Simulation summary

MgH₄O₂Cl₂ (C2/m) by DD-r2SCANH -> calculated band gap E_g 9.2 eV
TiAgZnIn (P4mm) by DFT-HSE06 -> atomic volume 18 Å3/atom
Ti2Pd3Ag (P4mm), on the lattice of Hf2Pd3Ag by DFT-HSE06 -> density of states within about 0.2 eV of the Fermi energy 0.340 states/eV per atom
RhCs₂ClBr₅ (I4mm) by PBEsol+SOC -> net spin moment 0.1 μB per atom
La₂OTeS (Ima2) by DFT-r2SCAN -> conduction-band effective mass 0.46 m0
2H-tungsten diselenide by r2SCAN+D3(BJ) (remark: without LO-TO splitting) -> highest-frequency Γ mode without LO–TO splitting 311 cm-1; vs experimental value: highest zone-centre phonon 310 cm⁻¹ (resonant Raman scattering)
RbLi2BiBr3Cl3 (P1), -0.5% biaxial strain in the (100) plane by DFT-r2SCAN -> total (electronic + ionic) dielectric constant 10
ordered W₀.₅Mo₀.₅Se₂ (Cm) by GFN1-xTB (tight binding) (remark: doubtful: it relaxed to a cell whose proportions differ from the given one's by over 8%; without LO-TO splitting) -> highest-frequency Γ mode without LO–TO splitting 304 cm-1
ZrLa₂CaO₆ (R3) by HISS -> calculated E_g (direct) 6.933 eV
IrNaS₂ (P-3m1) by WC -> calculated band gap E_g 1.0 eV
Ga₄GeAs₂Se (I-42m) by SevenNet-0 (machine-learned potential) (remark: without LO-TO splitting) -> highest-frequency Γ mode without LO–TO splitting 219 cm-1
beta-gallium oxide, under biaxial strain of -2% in the (001) plane by DFT-PBEsol -> total (electronic + ionic) dielectric constant 12; vs experimental value: unstrained Ga2O3 (β, monoclinic, C2/m): static permittivity 10